Task: estimate the r2SCAN meta-GGA result for monoclinic indium antimonate(11-1) in P2_1/c.
Answer: E_surf 1.2 J/m2

Q: What does HSE06 hybrid DFT give for Co3(PO4)2 in Cmce?
A: The cell volume per atom is 10 A^3/atom.
When Co3(PO4)2 (P21/c) is measured, the volume is 11.17 Å³/atom (diffraction).

Q: What does r2SCAN meta-GGA give for ZnAl2Se4 in Fd-3m?
A: The modulus of rigidity is 39 GPa and the modulus of elasticity in tension is 100 GPa.

Task: estimate the r2SCAN meta-GGA result for a neutral O vacancy in CaCu3Co4O12 in Im-3 (O-rich).
Answer: ΔE_f 2.1 eV

Task: estimate the DFT (PBEsol) result for TaGe2 in P6222.
Answer: cell volume per atom 16 A^3/atom
As measured, TaGe2 (P6222) has a volume of 15.79 Å³/atom (diffraction).

Q: What does r2SCAN+rVV10 give for rhombohedral Al7Te10 in R32?
A: The bulk modulus K is 24 GPa.

Task: estimate the r2SCAN meta-GGA result for the (021) surface of HoSnGe in Cmcm.
Answer: WF 4.5 eV

Task: estimate the r2SCANh result for triclinic MgIn7V7O28(SO4) in P1.
Answer: enthalpy of formation -2.3 eV per atom